La2ScAlO6 (P4/mmm), at 4 GPa by PBE → volume per atom 12.1 Å³/atom
AuGeN (P63mc) by PET-OMat-S (machine-learned potential) (remark: doubtful: it relaxed to a cell whose proportions differ from the given one's by over 8%) → volume per atom 18.5 Å³/atom
ordered W0.5Mo0.5S2 (P-6m2), +1.5% uniaxial strain along [0001] by LDA → volume per atom 17.2 Å³/atom
Sr2TiNbO6 (P4/mmm) by vdW-DF-cx → volume per atom 12.5 Å³/atom
NbWV2O8 (P2/m) by MACE-MPA-0 (machine-learned potential) (remark: doubtful: it relaxed to a cell whose proportions differ from the given one's by over 8%) → volume per atom 11.6 Å³/atom
Pd5IrGeSi2 (Amm2), -3% biaxial strain in the (010) plane by PET-OMAD-S (machine-learned potential) → volume per atom 14.0 Å³/atom
NbMo2CN2 (P-6m2), -0.5% biaxial strain in the (11-20) plane by PBEsol → volume per atom 10.1 Å³/atom
cubic Ag2O, +1.6% biaxial strain in the (110) plane by PBEsol → volume per atom 17.3 Å³/atom [experiment: unstrained Ag2O (Pn-3m): volume 17.50 Å³/atom (diffraction)]